Task: estimate the r2SCAN+rVV10 result for Cs1 Se2 Te4 (space group P1).
Answer: cell volume per atom 37.5 Å³ per atom

Task: estimate the r2SCAN+rVV10 result for Tl3CeAc2Se6 (space group C2/m).
Answer: cell volume per atom 32.9 Å³ per atom

Task: estimate the r2SCAN+rVV10 result for O7 Se2 U1 (space group P-1).
Answer: cell volume per atom 16.7 Å³ per atom

Q: What does r²SCAN give for Zr2AgGa2 (space group C2/m)?
A: The cell volume per atom is 18.8 Å³ per atom.

Task: estimate the r2SCAN+rVV10 result for Au1 Ba2 Ga1 (space group R3m).
Answer: cell volume per atom 39.9 Å³ per atom

Q: What does r2SCAN+rVV10 give for Cl8 H2 Pt1 Rb1 (space group P-1)?
A: The cell volume per atom is 23.7 Å³ per atom.

Q: What does r²SCAN give for La1 N1 O2 Zr1 (space group Pnma)?
A: The cell volume per atom is 14.1 Å³ per atom.

Q: What does r²SCAN give for Zr4FeIr (space group I422)?
A: The cell volume per atom is 19.8 Å³ per atom.

Task: estimate the r²SCAN result for Cu1 Ga3 Ti3 (space group C2/m).
Answer: cell volume per atom 15.4 Å³ per atom

Measurements on Bi1 Ca2 (I4/mmm) find a volume of 30.71 Å³/atom (diffraction).
Q: What does r2SCAN+rVV10 give for Bi1 Ca2 (space group I4/mmm)?
A: The cell volume per atom is 32.6 Å³ per atom.

Task: estimate the r²SCAN result for Au3 Bi1 Ca2 (space group Pmm2).
Answer: cell volume per atom 24.2 Å³ per atom

Task: estimate the r²SCAN result for Au1 La1 Pd1 Sn2 (space group P2$_1$/m).
Answer: cell volume per atom 23.4 Å³ per atom